Q: What does GGA-PBE give for rutile MnF2?
A: The largest atomic moment is 4.17 μB, the magnetisation is 0.00 T and the lead of parallel spins over the best other order is -51 meV per magnetic atom.
Experiment gives it an ordered moment of 5 μB (rutile, for Mn).

Q: What does GGA-PBE give for Ti3W2Ir3 (space group P63/mcm)?
A: The density is 13.77 g/cm³, the cohesive energy is 7.27 eV/atom and the states at Fermi level is 0.52 per eV per atom.

Task: estimate the r2SCAN+U result for Li3VTe2O9 (space group P-1).
Answer: density 4.17 g/cm³ and energy above competing phases 61 meV/atom

Task: estimate the r2SCAN+rVV10 result for Ba3As2O (space group P4mm).
Answer: density 5.34 g/cm³, cohesive energy 4.32 eV/atom and states at Fermi level 0.20 per eV per atom

Q: What does HSE give for KBeH3 (space group Pnma)?
A: The computed band gap is 5.42 eV.

Q: What does r²SCAN give for MgPdAl (space group Pnma)?
A: The computed band gap is 0.00 eV.

Task: estimate the r2SCANh result for Dion–Jacobson layered perovskite CsLaTa2O7.
Answer: computed band gap 3.66 eV

Q: What does an independent-particle absorption spectrum (r2SCAN+rVV10, shifted to HSE06's gap) give for CsTlCl3 (space group Fm-3m) (gap: HSE06, wavelength: 1064, thickness: 500)?
A: The computed height of the onset of absorption above the band gap is 0.66 eV, the refractive index at 1064 nm is 2.17 and the birefringence at 1064 nm is 0.000.

Q: What does r2SCAN+rVV10 give for RbK3Br4 (space group Pm-3m)?
A: The density is 2.98 g/cm³, the energy above competing phases is 8 meV/atom and the cohesive energy is 3.16 eV/atom.

Task: estimate the r²SCAN result for tetragonal Fe2As (space group P4/nmm).
Answer: largest atomic moment 2.91 μB and magnetisation 0.98 T
In experiments on it, the ordered moment is 1.28 μB (for Fe, neutron diffraction).

Q: What does r²SCAN give for Ba3SnSiS7 (space group P63)?
A: The net magnetic moment is 0.00 μB/atom.

Task: estimate the r²SCAN result for Lu2Ni12Si5 (space group R-3m).
Answer: density 8.54 g/cm³, energy above competing phases 164 meV/atom, cohesive energy 5.08 eV/atom and states at Fermi level 0.59 per eV per atom

Task: estimate the GGA-PBE result for PbI2 (space group P31c).
Answer: formation energy -0.64 eV/atom
When PbI2 (CdI2 type, P-3m1) is measured, the formation enthalpy is -41.85 kcal/mol, or -0.6049 eV/atom (298 K).

Task: estimate the r2SCAN+rVV10 result for MnRe2O8 (space group C2/m).
Answer: net magnetic moment 0.00 μB/atom

Task: estimate the DD-r2SCANH result for NaSi2BO6 (space group C2).
Answer: excess of the least direct gap over the band gap by DD-r2SCANH 0.00 eV

Task: estimate the HSE result for SbSeBr (space group Pnma).
Answer: computed band gap 1.89 eV
Measurements on SbSeBr (Pnma) find a band gap of 1.92 eV (single crystal, photoconductivity spectrum).

Q: What does HSE06+D3 give for KNbSe2 (space group P63/mmc)?
A: The volume is 21.3 Å³/atom.
When KNbSe2 (P63/mmc) is measured, the volume is 22.34 Å³/atom (diffraction).

Task: estimate the r2SCAN+U result for CsK2MoF6 (space group F-43m).
Answer: volume 19.0 Å³/atom

Q: What does r2SCAN+rVV10 give for NaH2BCO5 (space group P-1)?
A: The formation energy is -1.77 eV/atom.

Task: estimate the r²SCAN result for EuIrC2 (space group Amm2).
Answer: density 10.37 g/cm³, energy above competing phases 82 meV/atom, cohesive energy 6.36 eV/atom and states at Fermi level 0.57 per eV per atom

Q: What does r2SCAN+rVV10 give for Li3Mn(CN2)N (space group P4/nmm)?
A: The volume is 10.8 Å³/atom.

Task: estimate the r2SCAN+rVV10 result for SrV2O6 (space group C2/m) (no spin).
Answer: bulk modulus 56 GPa

Task: estimate the r²SCAN result for RbSc(SO4)2 (space group P-3m1).
Answer: density 2.80 g/cm³, energy above competing phases 10 meV/atom and cohesive energy 4.99 eV/atom

Task: estimate the r²SCAN result for Li2FeGaO4 (space group I-42m).
Answer: formation energy -2.02 eV/atom

Q: What does r²SCAN give for K2Sr(O2)2 (space group P-4m2)?
A: The volume is 16.0 Å³/atom.

Task: estimate the r2SCANh result for AgInS2 (space group R-3m).
Answer: computed band gap 1.01 eV
In the lab, AgInS2 (chalcopyrite, I-42d) shows a band gap of 1.91 eV (300 K, direct, unpolarised light, photoconductivity).

Q: What does HSEsol give for Li2AuP (space group C2/c)?
A: The computed band gap is 0.22 eV.

Task: estimate the GGA-PBE result for TbNiSi2 (space group Cmcm).
Answer: volume 16.4 Å³/atom
When it is measured, the volume is 16.24 Å³/atom (diffraction).

Q: What does r2SCAN+rVV10 give for CsRb4F5 (space group C2/m)?
A: The formation energy is -2.91 eV/atom.

Q: What does PBEsol against the same structure give for Li3NbO4 (space group P2/c) (compare: structure)?
A: The energy in PBEsol above the lower structure in its try's report is 4 meV per atom.

Q: What does r2SCAN+rVV10 give for CaCu2Ge2 (space group I4/mmm)?
A: The net magnetic moment is 0.00 μB/atom.

Task: estimate the r²SCAN result for Na2Au3In (space group R-3m).
Answer: formation energy -0.38 eV/atom